orthorhombic HfRhP [No. 62] ((001) plane strained biaxially by -1.5%) was studied in r2SCAN+SOC, where its theoretical bandgap equals 0.00 eV. trigonal Ga5Al3Se5S3 [No. 156] (under uniaxial strain of -0.75% in the [1-100] direction) was studied in HSE06+D3, where its theoretical bandgap equals 1.89 eV. Within hybrid DFT (HSE06), orthorhombic Mg3NbN3 [No. 63] is found to have a theoretical bandgap of 0.30 eV. Within r2SCAN+D4+SOC, triclinic C18H12As4 [No. 2] (remark: doubtful: the cells may differ in a second way, such as a distortion that only some of them made, so their differences needn't come from the stated change) is found to have a theoretical bandgap of 1.25 eV. trigonal SrTiV2O8 [No. 164] ((11-20) plane strained biaxially by +3.6%) was studied in DD-r2SCANH, where its theoretical bandgap equals 4.44 eV. PtNi3Al4 [Im-3m] was studied in DFT (LDA), where its theoretical bandgap equals 0.00 eV. Within hybrid DFT (HSE06), triclinic ordered HgTe0.5S0.5 [No. 1] (under uniaxial strain of +3.6% in the [100] direction) is found to have a theoretical bandgap of 1.36 eV. Within LMBJ, trigonal ZrAs2O6F2 [No. 164] is found to have a theoretical bandgap of 5.76 eV. cubic PdAl2 [No. 225] ((110) plane strained biaxially by -0.5%) was studied in HSE12s, where its theoretical bandgap equals 0.00 eV. trigonal MgAl2GeO6 [No. 164] ((0001) plane strained biaxially by -2.4%) was studied in HSE06+D3, where its theoretical bandgap equals 2.33 eV. orthorhombic HfS3 [No. 63] (+2% biaxial strain in (010), no Poisson relaxation) was studied in DFT (LDA), where its theoretical bandgap equals 0.87 eV. In experiments on unstrained HfS3 (P21/m), the band gap is 1.95 eV. orthorhombic LaPdAl [No. 62] (fixed GdPdAl cell) was studied in hybrid DFT (HSE06), where its theoretical bandgap equals 0.00 eV.